With PET-OMat-S (machine-learned potential), we obtain for Mn3Sn [P6_3/mmc] a cell volume per atom of 14.0 Å³/atom. In experiments on Mn3Sn (P63/mmc), the volume is 15.77 Å³/atom (diffraction).
Calculations on TlYS2 [R-3m] (on the lattice of TlBiS2) with RPBE yield a directionally averaged hole effective mass (harmonic mean) of 0.408 m_e.
With PBE, we obtain for RbLiS2 [P3m1] a cell volume per atom of 27.6 Å³/atom.
Calculations on RuRhAl2 [P4/mmm] with PBE yield a N(E) within ~0.2 eV of EF of 0.413 states/eV per atom and a mean carrier speed at the Fermi energy of 5.627 10⁵ m/s.
Calculations on CoPt5GeSi5 [Pm] with PBE yield a ρ of 11.94 g/cm3, a ⟨dNN⟩ of 2.426 Å, a length of lattice vector a of 6.036 Å, a b-axis length of 3.407 Å, a length of lattice vector c of 8.445 Å and an angle between the a and c axes of the conventional cell of 92.05 °.
Calculations on SrBaZr2O6 [P4/mmm] with PBEsol yield a cell volume per atom of 14.4 Å³/atom.
Calculations on tungstia (WO3) [Pm-3m] with PBE yield a cell volume per atom of 14.0 Å³/atom. As measured, WO3 (P21/c) has a volume of 13.22 Å³/atom (diffraction).
Calculations on a sheet of WMoS4 with HSE06@PBE yield a computed smallest valence-to-conduction band gap at the same k-point of 2.262 eV.
Calculations on FeCoF4 [Cmmm] with PBE yield a largest single-site spin moment (m_max) of 3.631 Bohr magnetons, a G_VRH of 32.17 GPa, a Young's modulus (Voigt–Reuss–Hill average) of 87.35 GPa, a Poisson's ratio (Hill) of 0.358, a polycrystalline longitudinal sound velocity of 5.792 km s⁻¹ and a polycrystalline shear wave velocity of 2.726 km s⁻¹.
With HSE06@PBE, we obtain for Rb4PtPdC4 [P-3m1] a computed smallest valence-to-conduction band gap at the same k-point of 2.274 eV.
Calculations on Hf2NSe [Pmm2] with vdW-DF2 yield a cell volume per atom of 17.4 Å³/atom.
Calculations on Cs2CuInBr6 [I4/mmm] (-0.75% biaxial strain in the (110) plane) with PBE yield a cell volume per atom of 34.6 Å³/atom.
Calculations on BST 50/50 (BaSrTi2O6) [P4/mmm] (+1.2% biaxial strain in the (110) plane) with PBEsol (remark: doubtful) yield a directionally averaged hole effective mass (harmonic mean) of 1.128 m_e.
With PBE+SOC, we obtain for HgSO4 [F-43m] (at 4 GPa) an electron effective mass of 0.50 m_e.
Calculations on RuRh [C2] with LAK yield a N(E) within ~0.2 eV of EF of 0.927 states/eV per atom.
With PBEsol, we obtain for HfZrCrN3 [I4mm] a N(E) within ~0.2 eV of EF of 0.352 states/eV per atom, a spin polarization P close to the Fermi level of 5.76 %, a largest single-site spin moment (m_max) of 2.534 Bohr magnetons, a ħω_p (directional average) of 6.082 eV, a Drude plasma frequency for light polarized in the basal plane of 7.007 eV and a c-axis Drude plasma frequency of 3.576 eV.
With LDA, we obtain for Ni2Ge [Pnma] (-2.25% biaxial strain in the (001) plane) a N(E) within ~0.4 eV of EF of 0.502 states/eV per atom.
Calculations on Sn2S3Se [Cm] with PBE+D3(BJ) yield a directionally averaged hole effective mass (harmonic mean) of 0.944 m_e.
Calculations on CoGa2O4 [Fd-3m] (+1% uniaxial strain along [110]) with revPBE yield a magnetic moment per atom of 0.00 μ_B/atom.
With rev-vdW-DF2, we obtain for niobium(IV) sulfide (NbS2) [P-3m1] (remark: doubtful: it includes the strain energy of another functional's geometry) an enthalpy of formation of -1.18 eV/atom. When NbS2 (phase not stated) is measured, the formation enthalpy is -356 kJ/mol (298.15 K).
With PET-MAD-S 1.6 (machine-learned potential), we obtain for Rb2NaBiCl6 [P4/mmm] a cell volume per atom of 32.1 Å³/atom.
With PBE0@PBE, we obtain for rutile tin(IV) oxide (at 12 GPa) a computed smallest valence-to-conduction band gap at the same k-point of 4.094 eV. When SnO2 (tetragonal, P42/mnm) at ambient pressure is measured, the band gap is 3.6 eV.
With PBE, we obtain for Ti2N2Se [Cmc2_1] (remark: doubtful: it includes the strain energy of another functional's geometry) an enthalpy of formation of -1.18 eV/atom.
Calculations on iron diantimonide (FeSb2) [Pnnm] (started as Pnn2) with PET-OMat-S (machine-learned potential) yield an enthalpy of formation of -0.03 eV/atom. Experimentally, it has a formation enthalpy of -15.1 kJ/mol, or -0.0522 eV/atom (298 K).